Calculated properties

r2SCAN meta-GGA gives LuNiSi3 (lutetium nickel silicide) (Cmmm) an E_form of -0.67 eV/atom.
r2SCAN meta-GGA gives Be2GeO4 (Pc) a volume of 9.3 Å^3/atom.
r2SCAN meta-GGA predicts that CaO6SiTe (P6_322) has a crystallographic density D_x of 4.52 g/cm³, an E_hull (compound itself excluded from the hull) of 16 meV atom⁻¹ and a cohesive energy per atom of 5.20 eV/atom.
a model fitted to full electron-phonon transport (PBEsol, on bands fitted to HSE06's, with spin-orbit coupling) gives Sb2SiZn (I-42d) (carriers: holes) a peak directionally averaged thermoelectric power factor for holes, predicted by a model fit to full matrix elements of 37 μW/(cm K²).
r2SCAN meta-GGA gives LaAl2N3 (lanthanum aluminum nitride) (Cmc2_1) a volume of 13.2 Å^3/atom.
Boltzmann equation in r2SCAN predicts that LuBiTeO6 (P212121) (temperature: 300) has a directionally averaged lattice contribution to the thermal conductivity at 300 K (DFT, r2SCAN) of 2.21 W/m-K, a lattice contribution to the thermal conductivity along the least conducting axis at 300 K, calculated by solving the BTE with the r²SCAN functional of 2.10 W/m-K, a r2SCAN Boltzmann-transport lattice thermal conductivity anisotropy (highest/lowest direction) at 300 K of 1.09, an average frequency-normalised phonon broadening at 300 K at the r2SCAN level of 2.4 % and a relative coherence contribution to the lattice thermal conductivity at 300 K (BTE, r2SCAN) of 16.35 %.
r2SCANh predicts that HfTiO4 (P-1) has an electronic part of the relative permittivity (ε_el) of 5.02, a frequency of the lowest Γ-point optical mode of 110 cm⁻¹ and a highest zone-centre vibrational frequency including the LO shift of 848 cm⁻¹.
r2SCAN meta-GGA predicts that Mg2AlC (magnesium aluminum carbide) (R-3m) has a crystallographic density D_x of 2.25 g/cm³, an E_hull (compound itself excluded from the hull) of 68 meV atom⁻¹, a cohesive energy per atom of 3.71 eV/atom and an electronic density of states at the Fermi level N(E_F) of 0.16 per eV per atom.
r2SCAN meta-GGA predicts that the (101) surface plane of SrPt2As2 (strontium platinum arsenide) (I4/mmm) has an electron work function of 4.57 eV.
r2SCAN+rVV10 predicts that the (31-1) surface of Zn2Sn2Sb3As (C2) has a surface formation energy of 0.63 J/m2.
HSE06 with spin-orbit coupling predicts that Tl3BiO3 (thallium bismuth oxide) (P2_13) has a calculated bandgap energy of 2.53 eV.
r2SCAN meta-GGA predicts that behierite (tantalum orthoborate) (remark: with a line 67% as strong at 569 cm⁻¹) has a phonon frequency ω of the strongest Raman-active mode with ω > 50 cm⁻¹ of 982 cm⁻¹.
Boltzmann equation in r2SCAN predicts that Ca2LaBiGe2O9 (P21/c) (temperature: 300) has an average frequency-normalised phonon broadening at 300 K at the r2SCAN level of 15.1 %.
r2SCAN meta-GGA gives the (10-1) surface plane of K2Li4Lu4O9 (potassium lithium lutetium oxide) (C2/m) a surface formation energy of 1.00 J/m2.
r2SCAN meta-GGA predicts that intermetallic Hf2Co7 (Fmmm) has a crystallographic density D_x of 11.09 g/cm³, an E_hull (compound itself excluded from the hull) of 20 meV atom⁻¹, a cohesive energy per atom of 5.29 eV/atom and an electronic density of states at the Fermi level N(E_F) of 0.90 per eV per atom.
r2SCAN+rVV10 predicts that Cs2Pd3PtSe6 (cesium palladium platinum selenide) (R-3m) has an electron effective mass in the lightest direction of 0.49 m0, a largest principal value of the conduction-band effective mass tensor of 1.57 m0, a CB to CB+1 separation ΔE at the CBM k-point of 0.02 eV, a smallest splitting between the lowest and next conduction bands near the conduction band minimum of 0.00 eV, a splitting between the spin-up and spin-down conduction band minima of 0.00 eV and a hole effective mass in the lightest direction of 1.79 m0.
r2SCAN meta-GGA predicts that the (101) surface plane of PbZrO3 (lead(II) zirconate) (Imma) has a surface formation energy of 0.78 J/m2.
r2SCAN meta-GGA gives Ir5Sn6Bi (I4mm) a magnetic moment per atom of 0.00 Bohr magnetons per atom.
r2SCAN+rVV10 gives Cs2Cd3Te4 (cesium cadmium telluride) (Pnma) (temperature: 300) a κ_L along c at 300 K (r2SCAN-BTE) of 0.36 W/m-K.
As measured, RuIn3 (P42/mnm) has a thermal conductivity of 2 W/(m K) (polycrystal, 290 K, steady state). Boltzmann equation in r2SCAN predicts that intermetallic RuIn3 (P4_2/mnm) has a relative coherence contribution to the lattice thermal conductivity at 300 K (BTE, r2SCAN) of 5.00 %, a r2SCAN Boltzmann-transport lattice thermal conductivity anisotropy (highest/lowest direction) at 300 K of 1.20, a lattice contribution to the thermal conductivity along the least conducting axis at 300 K, calculated by solving the BTE with the r²SCAN functional of 3.33 W/m-K, an average phonon broadening relative to mode frequency at 300 K from the BTE with the r2SCAN functional of 1.20 % and a directionally averaged lattice contribution to the thermal conductivity at 300 K (DFT, r2SCAN) of 3.77 W/m-K.
r2SCAN+rVV10 predicts that AlCaGeN3 (Cc) has a B_0 of 167 GPa.
r2SCAN meta-GGA gives ScMnFeAl (F-43m) a magnetic moment per atom of 0.75 Bohr magnetons per atom.
HSE06+D3 predicts that PtSnSe4 (platinum tin selenide) (P2/c) has an E_form of -0.47 eV/atom.
Boltzmann equation in r2SCAN gives CsHgSbTe3 (Pbca) a relative coherence contribution to the lattice thermal conductivity at 300 K (BTE, r2SCAN) of 28.00 %, a r2SCAN Boltzmann-transport lattice thermal conductivity anisotropy (highest/lowest direction) at 300 K of 2.03, a lattice contribution to the thermal conductivity along the least conducting axis at 300 K, calculated by solving the BTE with the r²SCAN functional of 0.21 W/m-K, an average phonon broadening relative to mode frequency at 300 K from the BTE with the r2SCAN functional of 4.50 % and a directionally averaged lattice contribution to the thermal conductivity at 300 K (DFT, r2SCAN) of 0.34 W/m-K.
perturbation theory (r2SCAN) gives HgZn2Sb3 (mercury zinc antimonide) (P2_1/c) (temperature: 600, bands: hse06, carriers: holes, doping: 19) a high-frequency dielectric constant used as input to AMSET of 25.3.
r2SCAN meta-GGA predicts that ZrSnO4 (zirconium tin oxide) (Cmmm) (temperature: 300) has a lattice contribution to the thermal conductivity at 300 K, maximized over direction (Boltzmann equation, r2SCAN functional) of 39.34 W/m-K, a mean κ_lat at 300 K with no phonon–isotope scattering (r2SCAN phonon BTE) of 30.32 W/m-K, a four-phonon scattering rate of heat-carrying phonons normalized to their total rate at 300 K (Boltzmann equation, r2SCAN functional) of 4.0 %, a phonon MFP at 50% of cumulative κ_L at 300 K from the Boltzmann transport equation with r2SCAN of 63.7 nm, a lattice thermal conductivity along the a axis at 300 K from the Boltzmann transport equation with r2SCAN of 25.37 W/m-K and a b-axis lattice thermal conductivity at 300 K from the Boltzmann transport equation with r2SCAN of 23.69 W/m-K.
r2SCAN+rVV10 gives Ba3Ge2La2Se4 (R-3m) a B_0 of 52 GPa.
r2SCAN meta-GGA gives Cu2MgHfO4 (copper magnesium hafnium oxide) (P2/m) a magnetic moment per atom of 0.00 Bohr magnetons per atom.
r2SCAN meta-GGA predicts that B3CuS3Se (C2/m) has a calculated bandgap energy of 1.57 eV.
DD-RSH-CAM with spin-orbit coupling predicts that BrCl2RbZn (Pnma) has a calculated DD-RSH-CAM direct–fundamental gap difference E_g,dir − E_g of 0.00 eV.
In the lab, TiO2 (anatase, I41/amd) shows an ionisation energy of 7.3 eV (valence band maximum relative to vacuum). r2SCAN meta-GGA predicts that the (100) surface plane of ramsdellite titanium(IV) oxide (Pnma) has an IP of 7.90 eV.
r2SCAN+rVV10 predicts that NbRhGe (niobium rhodium germanide) (Pnma) has a shear modulus G of 102 GPa and a modulus of elasticity of 267 GPa.